Simulation summary

We ran DFT-PBE on MgCu2O3 (P3m1) (at 16 GPa) and found that its calculated energy band gap is 0.00 eV. When MgCu2O3 (Pmmn) at ambient pressure is measured, the band gap is 1.0 eV.
When ZnHgSSe (R3m) (+1% biaxial strain parallel to (0001), zero out-of-plane strain) is calculated with DFT-PBEsol, the mean nearest-neighbour distance is 2.418 Å, the shortest center-to-vertex distance in the Hg coordination polyhedron is 2.551 Å and the d_max from Hg to its first coordination shell is 2.648 Å.
When rock-salt NbC (Fm-3m) is calculated with DFT-PBEsol (remark: without LO-TO splitting), the highest optical phonon frequency at Γ is 543 cm⁻¹. In the lab, NbC (Fm-3m) shows a zone-centre TO phonon of 17 THz, or 567 cm⁻¹ (zone-centre optical mode, TO and LO not distinguished).
We ran PET-OMat-S (machine-learned potential) on Fe3NiB2 (Fmm2) (+1% biaxial strain in the (001) plane) and found that its volume is 9.1 Å³ per atom.
When AgSiF6 (P-1) is calculated with DFT-PBEsol, the density ρ is 4.198 g cm⁻³, the mean nearest-neighbour distance is 1.753 Å, the a-axis length is 4.843 Å, the lattice parameter b is 5.035 Å, the c lattice constant is 5.227 Å and the avg. NN distance at the Si site (6 neighbors) is 1.708 Å.
We ran DFT-PBEsol on W5Ge3 (P63/mcm) (+1.5% biaxial strain in the (0001) plane) and found that its ε⊥ (normal to the (0001) plane) is -1.095 %.
We ran DFT-PBE on ReB (Cmcm) and found that its near-Fermi-level density of states (DOS, window half-width ≈ 0.2 eV) is 0.466 states/eV per atom and its mean magnitude of the group velocity on the Fermi surface is 5.954 10⁵ m/s.
When simple cubic arsenic is calculated with r2SCAN+D3(BJ), the volume is 19.4 Å³ per atom. As measured, As (R-3m) has a volume of 21.33 Å³/atom (78 K, diffraction).